Calculated properties

[r2SCAN] shandite-type Ni3Pb2Se2 [R-3m, rhombohedral]: highest magnetic moment on any atom = 0.11 Bohr magnetons, spontaneous magnetization = 0.03 T, magnitude of the spin polarisation P at the Fermi energy = 42 %, E(lowest non-FM order) − E(FM) = 1 meV per magnetic atom
[rev-vdW-DF2] GeF4 [I-43m, cubic]: theoretical electronic band gap = 5.35 eV
[r2SCAN] CuMnCr2O6 [P1]: enthalpy of formation = -1.95 eV atom⁻¹
[PBE] Heusler TmPd2Sn: density = 10.85 g/cm^3, energy relative to competing phases = -35 meV/atom, total density of states (TDOS) at E_F = 0.45 per eV per atom
[r2SCAN] potassium iron palladium oxide K2Fe2PdO5 [R32, rhombohedral]: enthalpy of formation = -1.50 eV atom⁻¹
[r2SCAN] Na2RhP [P4/nmm]: volume per atom = 23.3 Å^3/atom
[PBEsol] KLiSi2O5 [P21, monoclinic]: volume per atom = 13.4 Å^3/atom; vs experimental value: volume = 12.99 Å³/atom (150 K, diffraction)
[r2SCAN+rVV10] potassium manganese antimonide KMnSb2 [I4/mmm, tetragonal]: volume per atom = 30.3 Å^3/atom
[r2SCAN+rVV10] cesium lithium zirconium selenide Cs2Li2ZrSe4 [C222, orthorhombic]: density = 4.06 g/cm^3, energy relative to competing phases = 27 meV/atom, cohesive energy = 3.94 eV atom⁻¹
[r2SCAN] sodium iridium oxide Na5Ir3O12 [P-6, hexagonal]: density = 5.52 g/cm^3, energy relative to competing phases = 28 meV/atom, cohesive energy = 4.21 eV atom⁻¹, total density of states (TDOS) at E_F = 0.33 per eV per atom
[HSE06] Si3N4 [P2/m, monoclinic]: theoretical electronic band gap = 5.03 eV; vs experimental value: Si3N4 (amorphous): band gap = 5.0 eV (stoichiometric)
[r2SCAN+U, with Eu²⁺ and U = 5 eV] europium telluride EuTe [F-43m, cubic]: lowest empty 4f level in r2SCAN+U = 10.3 eV, r2SCAN+U energy of the highest occupied 4f state = -0.1 eV
[r2SCAN] NaLiAu4 intermetallic [F-43m, cubic]: volume per atom = 19.6 Å^3/atom
[r2SCAN] TlAg4CuSe3 [C2/m]: theoretical electronic band gap = 0.00 eV
[PBE] sodium manganese iron hydride Na2MnFeH6 [R3m, rhombohedral]: magnetization M = 0.50 μ_B/atom
[PBE] LiPd intermetallic [Fd-3m, cubic]: enthalpy of formation = -0.34 eV atom⁻¹
[PBE] RbAlS2 [C2/c]: enthalpy of formation = -1.32 eV atom⁻¹
[G0W0@r2SCAN] orthorhombic BaF2 [Pnma, orthorhombic]: min. E_g^dir (G0W0, r2SCAN start) = 10.93 eV, minimum direct gap minus fundamental gap from G0W0 on top of r2SCAN = 0.00 eV; vs experimental value: BaF2 (Fm-3m): smallest direct gap = 11.0 eV (far-UV reflectance)
[HSEsol] potassium zinc telluride K2Zn3Te4 [C222, orthorhombic]: enthalpy of formation = -0.77 eV atom⁻¹
[r2SCAN+D4] LaMoN3 [R3c]: density = 7.08 g/cm^3, energy relative to competing phases = -65 meV/atom
[a learned potential, at 300 K with vibrations, on a structure that the potential relaxed and DFT didn't] MgSnF6 [R-3]: vibrationally corrected equilibrium volume at 300 K (machine learning interatomic potential) = 13.75 Å^3/atom
[an optimally tuned hybrid (PBE-based, with a spin-orbit correction)] beta-NbON: theoretical difference between the minimum direct gap and the fundamental gap with the optimally tuned hybrid functional = 0.12 eV
[HSE06] dysprosium iodide DyI3 [R-3, rhombohedral] (remark: 4f levels left out): theoretical electronic band gap = 3.65 eV
[r2SCAN+rVV10] cesium potassium protactinium selenide CsKPa2Se6 [R32, rhombohedral]: volume per atom = 32.5 Å^3/atom